Computed values

| Crystal | Symmetry | Case | Functional | Remark | Result | experiment |
|---|---|---|---|---|---|---|
| ordered In0.25Ga0.25Al0.5N | I-42m | +2.4% biaxial (001) strain at constant perpendicular cell length | HSE06 | - | computed E_gap 2.8 eV | - |
| ordered Sc0.5In0.5N | R-3m | - | PBEsol | without LO-TO splitting | highest phonon wavenumber at q = 0 (without LO–TO splitting) 609 cm^-1 | - |
| CsYSe2 | R-3m | - | PET-OMAD-S (machine-learned potential) | - | bulk modulus 37 GPa | - |
| HfSi2C3 | Pmm2 | - | LDA | doubtful: it includes the strain energy of another functional's geometry | formation energy from the elements 0.0 eV/atom | - |
| Be2CdPbSe4 | I-4 | - | PET-OMat-S (machine-learned potential) | - | shear modulus (VRH average) 6.94 GPa; VRH Young's modulus 19.86 GPa; C11 81.67 GPa; C12 42.37 GPa; C13 42.50 GPa; C33 45.79 GPa | - |
| Cu2SnCl6 | R-3 | - | r2SCAN+D3(BJ) | without LO-TO splitting | highest phonon wavenumber at q = 0 (without LO–TO splitting) 294 cm^-1 | - |
| TaWMo2P4 | Pmm2 | - | PBEsol | - | cell volume per atom 14 Å^3/atom | - |
| Mg2LaTaO6 | C2/m | - | r2SCAN+D3(BJ) | - | orientationally averaged electronic relative permittivity εr,∞ 3.871; long-wavelength index of refraction (isotropic average) 1.968 | - |
| Mg2HgZnTeSe3 | Pmm2 | - | r2SCAN+D3(BJ) | - | average electron effective mass 0.15 m0 | - |
| Heusler TiCo2Al | Fm-3m | biaxially strained by +2.4% in the (001) plane | TASK | doubtful | computed E_gap 0.0 eV | - |
| YScAl4 | F-43m | - | r²SCAN | - | formation energy from the elements -0.6 eV/atom | - |
| Nb2Ga | P-62m | cell parameters taken from Nb2Si | HSE06 | - | computed E_gap 0.0 eV | - |
| Pt2CoAl3 | P4/mmm | - | HSE06 | - | lowest Γ-point phonon frequency excluding acoustic modes (imaginary reported as negative) 51.30 cm^-1 | - |
| Be3Zn5S7Se | P3m1 | - | PBEsol | - | lowest Γ-point phonon frequency excluding acoustic modes (imaginary reported as negative) 35.71 cm^-1; orientationally averaged electronic relative permittivity εr,∞ 5.960; in-plane (⊥ c) lattice thermal conductivity at 300 K 15.64 W/m·K; c-axis phonon thermal conductivity κph at T = 300 K 9.415 W/m·K; orientation-averaged phonon thermal conductivity at 300 K for isotopically pure material 14.31 W/m·K; long-wavelength index of refraction (isotropic average) 2.441 | - |
| tungsten diarsenide | C2/m | biaxially strained by +0.5% in the (001) plane | SCAN | - | D(E) averaged from about 0.2 eV below to about 0.2 eV above EF 0.355 states/eV per atom | - |
| α-MoCl3 | C2/m | - | HSE06 | - | magnetization M 0.0 μB/atom | - |
| HfTa2Zr3N6 | P-6m2 | on the lattice of HfTa2Nb3N6 | r²SCAN | - | D(E) averaged from about 0.4 eV below to about 0.4 eV above EF 0.340 states/eV per atom | - |
| Ga2AlN2P | P3m1 | +2% biaxial strain in the (11-20) plane | r²SCAN | - | relative change in the (11-20) interplanar spacing -1.125 % | - |
| LaFClI | R3m | - | SevenNet-l3i5+D3(BJ) (machine-learned potential) | - | cell volume per atom 27 Å^3/atom | - |
| Nb2Pd | I4/mcm | - | r²SCAN | - | mass density 9.276 g cm⁻³; mean nearest-neighbour distance 2.664 Å; cell parameter a 6.373 Å; unit-cell parameter c 5.153 Å; mean bond length between the Pd site and its 10 nearest neighbours 2.713 Å | - |
| CdCu4 | I4/m | - | HSE06 | without LO-TO splitting | highest phonon wavenumber at q = 0 (without LO–TO splitting) 188 cm^-1 | - |
| Lu4NO3 | Pm-3m | - | HSE06 | without LO-TO splitting | highest phonon wavenumber at q = 0 (without LO–TO splitting) 439 cm^-1 | - |
| wurtzite aluminum nitride | P63mc | biaxially strained by -1.5% in the (11-20) plane | r²SCAN | without LO-TO splitting | highest phonon wavenumber at q = 0 (without LO–TO splitting) 758 cm^-1 | AlN (F-43m): highest zone-centre phonon = 646 cm⁻¹ (film, infrared spectroscopic ellipsometry) |
| Be2SnGeP4 | I-4 | - | SOGGA11 | - | computed E_gap 0.7 eV | - |